Simulation summary

compound  symmetry  method  remark  formation energy [eV per atom]  experiment
ScIn2GaO6  R3  r2SCAN  -  -2.36  -
B2 RuAl  Pm-3m  r2SCAN  -  -0.72  formation enthalpy = -124.1 kJ/mol (powder, direct synthesis calorimetry)
HfTi3O8  P2  SCAN  doubtful: it includes the strain energy of another functional's geometry  -3.51  -
Re3B  Cmcm  SCAN  doubtful: it includes the strain energy of another functional's geometry  -0.17  -
In2Ga4AlAs7  Imm2  PBEsol  -  -0.28  -
Fe7Co4Pt3  P4/mmm  PBE  -  -0.12  -
InBAlN3  P3m1  PET-MAD-S 1.6 (machine-learned potential)  -  -0.50  -
LuHf2TaO8  I-4  MACE-MPA-0 (machine-learned potential)  -  -3.54  -
BiRuO3  R3c  r2SCAN  -  -1.04  -
Sc2InGaN4  Pmmm  PET-OMat-S (machine-learned potential)  -  -0.86  -
MgZnO2  P3m1  LDA  -  -2.17  -
GeZrO4  Pmmn  PBE  -  -2.29  -
La2RuTiO6  R-3  PBE  -  -2.78  -
BiNbO4  Pmn21  SevenNet-0+D3(BJ) (machine-learned potential)  doubtful: it relaxed to a cell whose proportions differ from the given one's by over 8%  -1.99  -
CuNi3In2  P-6m2  MACE-MPA-0 (machine-learned potential)  -  -0.05  -
WNb3Te8  Imm2  LDA  -  -0.31  -